Calculated properties

Ba4Pt (space group #221)
functional: r²SCAN
atomic volume: 51.9 A^3/atom

Ag3TiTe4 (space group #215)
functional: r²SCAN+rVV10
atomic volume: 32.0 A^3/atom

Fe3Sn (space group #59)
functional: r²SCAN
atomic volume: 14.2 A^3/atom
experiment: Fe3Sn (P63/mmc): volume = 13.98 Å³/atom (diffraction)

Mn9Fe4Ga11 (space group #65)
functional: r²SCAN
atomic volume: 14.0 A^3/atom